DFT results

DFT-PBEsol predicts that monoclinic magnesium chromium tantalum nitride Mg2CrTaN4 (P2/m) (+1.5% [100] uniaxial strain, lateral dimensions fixed) has a maximum site-projected spin moment of 2.444 Bohr magnetons, a strain energy of 2.865 meV atom⁻¹ and a uniaxial stress (tension positive) of 6.414 GPa.

MACE-MPA-0+D3(BJ) (machine-learned potential) predicts that hexagonal SbSeI (P63mc) has a mean atomic volume of 32.3 Å3/atom. Measurements on SbSeI (Pnma) find a volume of 31.15 Å³/atom (diffraction).